DFT results

We ran r²SCAN+D3(BJ)-ATM on a V_{Sc}⁰ center (site 2 of 3) in Sc5GaN6 (Pmmm, No. 47) (periodic cell with 48 atoms) (remark: doubtful: the moment doesn't fit the electron count, so bands are partly filled on this k-mesh) and found that its total spin magnetic moment of the cell is 1.182 μB and its maximum local spin moment is 0.227 μB.

We ran r2SCAN on the (110) LaY2In3 surface (P4/mmm, No. 123) (8.0-Å-thick slab) and found that its mean nearest-neighbour distance is 3.263 Å, its vertical distance between the film's topmost and bottommost nuclei is 6.114 Å and its minimum atomic pair distance r_min is 3.213 Å.

We ran AM05 on lead hafnate (PbHfO3) (R3m, No. 160) and found that its calculated widest band gap in the vicinity of the Fermi level is 3.042 eV and its calculated highest occupied to lowest unoccupied eigenvalue gap is 3.042 eV. Experiment gives PbHfO3 (perovskite, Pbam) a band gap of 3.4 eV (optical measurement).

When a Hg_{Cd}⁰ center (site 1 of 2) in Cd2HgZn3Se6 (Cm, No. 8) (pure-element reservoirs, 36-atom supercell) is calculated with r2SCAN, the energy of formation is 1.04 eV.

When KCaAs (P4/nmm) is calculated with MACE-MPA-0 (machine-learned potential), the volume is 33.0 Å3/atom.

We ran PBEsol on LaYAuZn (P4mm, No. 99) and found that its lowest Γ-point phonon frequency excluding acoustic modes (imaginary reported as negative) is 66.63 cm⁻¹.

We ran EV93 on the (010) Cd3SSeTe surface (Cc, No. 9) (3.8-Å-thick slab) and found that its ionization potential is 5.18 eV.

When a V_{C}⁰ center (next to 3 C) in GeSiC3 (Cm, No. 8) (periodic cell with 50 atoms) is calculated with r²SCAN+SOC, the D(E) averaged from about 0.4 eV below to about 0.4 eV above E_F is 0.143 states/eV per atom.

We ran r2SCAN on the (10-10) Y3RhIn2Al3 surface (P-62m, No. 189) (18.5-Å-thick slab) and found that its mean nearest-neighbour distance is 2.783 Å, its vertical distance between the film's topmost and bottommost nuclei is 17.07 Å and its minimum atomic pair distance r_min is 2.670 Å.

When a Sn_{Se}⁰ center (next to 6 Sn) in CdSn3Se4 (R-3m, No. 166) (pure-element reservoirs, 32-atom supercell) is calculated with PET-MAD-S 1.6 (machine-learned potential), the energy of formation is 2.08 eV.

When a Pb_{Ga} center in Sr3Ga3Ge2TaO14 (P321, No. 150) (sublattice concentration 1/6) is calculated with r2SCAN, the a-axis length is 8.469 Å, the lattice constant c is 5.216 Å, the mean distance between the dopant and its 4 nearest neighbours is 2.183 Å and the per-atom volume change ΔV/V_0 is 3.534 %.

When ZrMnPt2 (I-4m2) is calculated with PBEsol, the K_0 is 199 GPa.

When the (010) TlCdSb surface (Pnma, No. 62) (7.4-Å-thick slab) is calculated with SevenNet-0 (machine-learned potential), the surface energy is 0.20 J/m^2.

We ran PET-MAD-S 1.6 (machine-learned potential) on a Lu_{La} center in La3Pt4 (R-3, No. 148) (sublattice concentration 1/12) and found that its substitution energy E_sub is -0.04 eV.

When a Se_{S} center in CdI2-type hafnium disulfide (sublattice concentration 1/18) is calculated with r²SCAN+D3(BJ), the a-axis length is 3.639 Å, the lattice constant c is 5.939 Å, the mean distance between the dopant and its 3 nearest neighbours is 2.663 Å and the per-atom volume change ΔV/V_0 is 0.819 %.

We ran PBEsol on an Ag_{Pd} center (site 4 of 4) in Zr2Pd9Zn (P4/mmm, No. 123) (sublattice concentration 1/36) and found that its substitution energy E_sub is 0.38 eV.

We ran r2SCAN on an O_{C} center in Ta3CN2 (P-6m2, No. 187) (sublattice concentration 1/8) and found that its D(E) averaged from about 0.4 eV below to about 0.4 eV above E_F is 0.320 states/eV per atom.

We ran r2SCAN on the (11-20) surface of RaPbTeO6 (P312) (8.3 Å film) and found that its CBM depth below vacuum is 5.21 eV.

When the (101) surface of BaMgPF (P4/nmm) (7.8 Å film) is calculated with HSE06, the CBM depth below vacuum is 2.63 eV.

When a Zr_{Sc} center (12-fold site) in Sc5Pd2Au (I4/mcm, No. 140) (sublattice concentration 1/20) is calculated with AM05, the D(E) averaged from about 0.4 eV below to about 0.4 eV above E_F is 1.214 states/eV per atom.

We ran PBEsol on Nb5WGa2 (P-4m2, No. 115) and found that its formation energy is -0.17 eV per atom.

We ran HSE06 on the (10-10) Ba2Pt2Al surface (R-3m, No. 166) (5.0-Å-thick slab) (remark: doubtful: the cells may differ in a second way, such as a distortion that only some of them made, so their differences needn't come from the stated change) and found that its D(E) averaged from about 0.2 eV below to about 0.2 eV above E_F is 0.490 states/eV per atom.

When Nb4NiAs (P4/mcc, No. 124) is calculated with r²SCAN+rVV10, the D(E) averaged from about 0.4 eV below to about 0.4 eV above E_F is 0.805 states/eV per atom.

We ran LDA on YRh2Zn3 (P6/mmm, No. 191) and found that its D(E) averaged from about 0.4 eV below to about 0.4 eV above E_F is 0.652 states/eV per atom.

We ran SevenNet-0 (machine-learned potential) on the (10-11) surface of Ag5Al2 (R-3m) (10.0 Å film) (remark: doubtful: the cells may differ in a second way, such as a distortion that only some of them made, so their differences needn't come from the stated change) and found that its surface energy is 0.78 J/m^2.

When a Zr_{Fe}⁰ center in C15 ZrFe2 (Fd-3m, No. 227) (periodic cell with 24 atoms) is calculated with PBEsol, the D(E) averaged from about 0.4 eV below to about 0.4 eV above E_F is 1.040 states/eV per atom, the spin polarisation of the electronic states near the Fermi level is -14.57 %, the total spin magnetic moment of the cell is 19.05 μB and the maximum local spin moment is 1.581 μB.

We ran PBEsol on the (010) Si5CGe4 surface (Cm, No. 8) (7.5-Å-thick slab) and found that its surface energy is 1.14 J/m^2.

We ran r2SCAN on tungsten(III) oxide (W2O3) (R-3c, No. 167) and found that its D(E) averaged from about 0.4 eV below to about 0.4 eV above E_F is 0.102 states/eV per atom.

We ran HSE06 on the (010) TaRhP surface (Pnma, No. 62) (7.5-Å-thick slab) and found that its D(E) averaged from about 0.2 eV below to about 0.2 eV above E_F is 0.427 states/eV per atom.

When a neutral N vacancy (site 6 of 6) in Sn3Ge2SiN8 (Cm) (28-atom cell) is calculated with HSE06, the calculated widest band gap in the vicinity of the Fermi level is 0.773 eV and the calculated highest occupied to lowest unoccupied eigenvalue gap is 0.000 eV.

When Cr3MoFe16Rh4 (P-43m) is calculated with r2SCAN (remark: doubtful), the formation energy is 0.16 eV per atom.

We ran PBEsol on the (100) CoPt2Ni surface (I4/mmm, No. 139) (9.4-Å-thick slab) and found that its calculated band-gap energy is 0.00 eV.